DFT results

Task: estimate the r2SCAN meta-GGA result for InGaS2 (Pmn2_1).
Answer: a-axis lattice constant 3.796 angstrom, lattice constant b 10.14 angstrom, lattice constant c 4.761 angstrom, mass density 4.508 g/cm³, ⟨dNN⟩ 2.426 angstrom and shortest bond length from S to its first coordination sphere 2.325 angstrom

Q: What does r2SCAN meta-GGA give for LaSn (P2_1/m)?
A: The a-axis lattice constant is 4.843 angstrom, the lattice constant b is 4.443 angstrom, the lattice constant c is 6.471 angstrom, the mass density is 6.626 g/cm³, the ⟨dNN⟩ is 3.185 angstrom and the average distance d_avg from Sn to the 9 nearest atoms is 3.331 angstrom.

Task: estimate the r2SCAN meta-GGA result for RbMnSe2 (I-4m2).
Answer: a-axis lattice constant 3.971 angstrom, lattice constant c 14.41 angstrom, mass density 4.358 g/cm³ and ⟨dNN⟩ 2.728 angstrom
In experiments on it, a = 4.266, c = 14.033 Å (diffraction).

Task: estimate the r2SCAN meta-GGA result for Ga4NP2As (R3m).
Answer: a-axis lattice constant 3.745 angstrom, lattice constant c 36.69 angstrom, mass density 4.806 g/cm³ and ⟨dNN⟩ 2.219 angstrom

Q: What does r2SCAN meta-GGA give for LiRhSe2 (R-3m)?
A: The a-axis lattice constant is 3.727 angstrom, the lattice constant c is 18.27 angstrom, the mass density is 6.068 g/cm³ and the ⟨dNN⟩ is 2.579 angstrom.

Q: What does r2SCAN meta-GGA give for GaAl2N3 (P6_3mc) (at 8 gigapascals)?
A: The a-axis lattice constant is 3.096 angstrom, the lattice constant c is 14.98 angstrom, the mass density is 4.427 g/cm³, the ⟨dNN⟩ is 1.878 angstrom, the shortest bond length from Al to its first coordination sphere is 1.871 angstrom and the longest Al–X distance (X = first-shell neighbor) is 1.877 angstrom.

Q: What does r2SCAN meta-GGA give for MgZnMo2N4 (P-3m1)?
A: The a-axis lattice constant is 2.902 angstrom, the lattice constant c is 10.83 angstrom, the mass density is 7.094 g/cm³ and the ⟨dNN⟩ is 2.137 angstrom.

Q: What does r2SCAN meta-GGA give for Hf2MoPt (Fm-3m)?
A: The a-axis lattice constant is 6.579 angstrom, the mass density is 15.11 g/cm³ and the ⟨dNN⟩ is 2.849 angstrom.

Q: What does r2SCAN+rVV10 give for ZrW2S5Se (Cm) (at 4.5 GPa)?
A: The a-axis lattice constant is 12.91 angstrom, the lattice constant b is 3.296 angstrom, the lattice constant c is 8.253 angstrom, the mass density is 6.929 g/cm³, the ⟨dNN⟩ is 2.439 angstrom and the shortest bond length from Zr to its first coordination sphere is 2.447 angstrom.

Q: What does r2SCAN meta-GGA give for CdSnZn2Te4 (C2/m)?
A: The a-axis lattice constant is 14.07 angstrom, the lattice constant b is 4.217 angstrom, the lattice constant c is 7.260 angstrom, the mass density is 6.829 g/cm³, the ⟨dNN⟩ is 2.916 angstrom and the lattice angle β of the conventional cell is 99.99 °.

Q: What does r2SCAN meta-GGA give for Nb4Mo3Pt (Pmmm) (+4.5% isotropic strain within the (001) plane)?
A: The a-axis lattice constant is 3.407 angstrom, the lattice constant b is 4.760 angstrom, the lattice constant c is 8.592 angstrom, the mass density is 10.19 g/cm³, the ⟨dNN⟩ is 2.725 angstrom and the shortest bond length from Pt to its first coordination sphere is 2.774 angstrom.

Q: What does r2SCAN meta-GGA give for Sc4In3N7 (R3m)?
A: The a-axis lattice constant is 3.240 angstrom, the lattice constant c is 55.00 angstrom, the mass density is 6.199 g/cm³, the ⟨dNN⟩ is 2.272 angstrom, the shortest bond length from Sc to its first coordination sphere is 2.247 angstrom and the longest Sc–X distance (X = first-shell neighbor) is 2.275 angstrom.

Q: What does r2SCAN meta-GGA give for PtPdSi4 (P4/mmm) (at 5 GPa)?
A: The a-axis lattice constant is 4.030 angstrom, the lattice constant c is 5.727 angstrom, the mass density is 7.388 g/cm³, the ⟨dNN⟩ is 2.468 angstrom, the shortest bond length from Si to its first coordination sphere is 2.466 angstrom and the longest Si–X distance (X = first-shell neighbor) is 2.884 angstrom.

Task: estimate the r2SCAN meta-GGA result for Al3NPAs (P3m1) (+1% [1-100] uniaxial strain).
Answer: a-axis lattice constant 3.686 angstrom, lattice constant c 18.16 angstrom, mass density 3.146 g/cm³, ⟨dNN⟩ 2.150 angstrom, shortest bond length from N to its first coordination sphere 1.886 angstrom and longest N–X distance (X = first-shell neighbor) 1.888 angstrom

Task: estimate the r2SCAN meta-GGA result for RuCoNiAl3 (P4mm) (+2% isotropic strain within the (110) plane).
Answer: a-axis lattice constant 2.941 angstrom, lattice constant c 8.680 angstrom, mass density 6.629 g/cm³, ⟨dNN⟩ 2.493 angstrom, shortest bond length from Ni to its first coordination sphere 2.489 angstrom and longest Ni–X distance (X = first-shell neighbor) 2.941 angstrom

Q: What does r2SCAN+D3(BJ) give for Ga4TeSeS2 (Cm)?
A: The a-axis lattice constant is 16.43 angstrom, the lattice constant b is 3.768 angstrom, the lattice constant c is 6.477 angstrom, the mass density is 4.575 g/cm³, the ⟨dNN⟩ is 2.394 angstrom and the lattice angle β of the conventional cell is 95.87 °.